LaZnPO(100) slab [P4/nmm, tetragonal], 12.0 Å slab by GGA-PBEsol => calculated smallest direct gap 1.028 eV; vs experiment: bulk LaZnPO (P4/nmm): band gap = 1.5 eV (approximate)
Ag<sub>2</sub>SiSeTe<sub>2</sub>(010) slab [Cmc2<sub>1</sub>, orthorhombic], 11.1 Å slab by HSE06 hybrid DFT => calculated smallest direct gap 1.640 eV
potassium tantalate(10-11) slab [R-3, rhombohedral], 13.6 Å slab by HSE06 hybrid DFT => calculated smallest direct gap 5.805 eV; vs experiment: bulk KTaO3 (Pm-3m): smallest direct gap = 4.35 eV (single crystal, spectroscopic ellipsometry)
CsBH4 [F-43m], (001) surface, 7.2 Å film by HSE06 hybrid DFT => calculated smallest direct gap 6.612 eV
Tl2HSBr, (100) film, about 12 Å thick (on the ordered crystal's own axes), with K for the outermost Tl by HSEsol => calculated smallest direct gap 2.814 eV
ilmenite-type ZnSnO3 [R-3], (10-11) surface, 13.1 Å film by GGA-PBEsol => calculated smallest direct gap 1.282 eV; vs experiment: bulk ZnSnO3 (R-3): optical gap = 3.7 eV (at an unstated temperature, by optical absorption)
ZrSn<sub>2</sub>Se<sub>6</sub> (zirconium tin selenide) [P-31m, trigonal], ultrathin sheet, N = 2 layers by rVV10 (remark: doubtful: the cells may differ in a second way, such as a distortion that only some of them made, so their differences needn't come from the stated change) => calculated smallest direct gap 0.350 eV
RbTlI<sub>2</sub> (rubidium thallium iodide) [R3m, rhombohedral], (11-20) surface, 7.4 Å slab by HSE06 hybrid DFT => calculated smallest direct gap 3.485 eV
Mg<sub>3</sub>SnSe<sub>4</sub> (magnesium tin selenide) [I-42m, tetragonal], (100) surface, 15.4 Å slab by r2SCAN meta-GGA (remark: doubtful: the gap is so narrow that the bands may be crossed or inverted) => calculated smallest direct gap 0.095 eV
Cs<sub>2</sub>PoAt<sub>6</sub>(111) slab [Fm-3m, cubic], 6.9 Å slab by optB88-vdW => calculated smallest direct gap 1.428 eV
SnNb2O6 [C2/c], (001) surface, 5.6 Å film by HSE06 hybrid DFT (remark: doubtful: the cells may differ in a second way, such as a distortion that only some of them made, so their differences needn't come from the stated change) => calculated smallest direct gap 4.245 eV
Sr2YSbO6 [R-3] by GGA-PBEsol => calculated smallest direct gap 4.157 eV
Zn<sub>2</sub>SeTe(010) slab [Cm, monoclinic], 4.1 Å slab by r2SCAN meta-GGA => calculated smallest direct gap 2.907 eV; vs experiment: bulk ZnSe0.5Te0.5 (alloy, F-43m): band gap = 2.12 eV
Pb<sub>3</sub>CdSeTe<sub>3</sub>(010) slab [Cm, monoclinic], 4.4 Å slab by HSE06 hybrid DFT => calculated smallest direct gap 2.328 eV
SrSnS<sub>2</sub> (strontium tin sulfide) [P2<sub>1</sub>/m, monoclinic] by GGA-PBEsol => calculated smallest direct gap 0.594 eV
InAlPAs(010) slab [Cm, monoclinic], 6.1 Å slab by HSE06 hybrid DFT => calculated smallest direct gap 1.217 eV
SrMg2O3 [Immm], (010) surface, 4.1 Å film by MVS => calculated smallest direct gap 4.158 eV
Cd<sub>3</sub>Zn<sub>3</sub>S<sub>4</sub>Se<sub>2</sub> [C2, monoclinic] by HSE12 => calculated smallest direct gap 2.601 eV, hole mass (harmonic mean over directions) 0.400 m_e
SnSi<sub>2</sub>Ge<sub>3</sub> [C2/m, monoclinic] by HSEsol => calculated smallest direct gap 0.428 eV
InAlS<sub>3</sub> (indium aluminum sulfide) [C2/m, monoclinic] by HSE06+D3 => calculated smallest direct gap 2.727 eV
Tl<sub>4</sub>InBr<sub>5</sub> (thallium indium bromide) [I4/m, tetragonal], (100) surface, 15.5 Å slab by HSE06 hybrid DFT => calculated smallest direct gap 2.727 eV
Mg<sub>3</sub>Hf<sub>2</sub>TiN<sub>6</sub> (magnesium hafnium titanium nitride) [C2/m, monoclinic], (100) surface, 19.8 Å slab by HSE06 hybrid DFT => calculated smallest direct gap 1.925 eV
LaBr3, (0001) film, about 11 Å thick, with Cl for the outermost Br by HSE06 hybrid DFT => calculated smallest direct gap 4.539 eV
In<sub>2</sub>Se<sub>5</sub> (indium selenide) [I4/m, tetragonal] by GGA-PBEsol => calculated smallest direct gap 1.404 eV
AgBiSF<sub>2</sub>(100) slab [Cmcm, orthorhombic], 7.6 Å slab by HSE06 hybrid DFT => calculated smallest direct gap 3.955 eV
wurtzite gallium phosphide by HSE06@PBE => calculated smallest direct gap 2.145 eV; vs experiment: GaP (P63mc): band gap = 2.19 eV (nanostructure, film, 10 K, photoluminescence excitation)
CuBiO3, (100) film, about 10 Å thick (on the ordered crystal's own axes), with As for the outermost Bi by HSE06 hybrid DFT (remark: doubtful: the gap is so narrow that the bands may be crossed or inverted) => calculated smallest direct gap 0.275 eV
tellurium trioxide [C2/m, monoclinic], ultrathin sheet, N = 3 layers by HSE06+D3 => calculated smallest direct gap 4.572 eV, hole mass (harmonic mean over directions) 4.602 m_e
Ba<sub>2</sub>NbN<sub>3</sub> (barium niobium nitride) [C2/c, monoclinic], (001) surface, 19.7 Å slab by HSE06 hybrid DFT => calculated smallest direct gap 2.884 eV
Ba<sub>2</sub>SeH<sub>2</sub> [P-3m1, trigonal] by HSE06 hybrid DFT => calculated smallest direct gap 3.319 eV, hole mass (harmonic mean over directions) 0.661 m_e
Rb<sub>2</sub>KAt<sub>3</sub>(11-20) slab [P-3m1, trigonal], 10.4 Å slab by GGA-PBEsol => calculated smallest direct gap 2.832 eV
BeGeN<sub>2</sub> [Pna2<sub>1</sub>, orthorhombic] by HISS+SOC => calculated smallest direct gap 6.048 eV; vs experiment: BeGeN2 (Pmc21): band gap = 4.9 eV (powder, diffuse reflectance)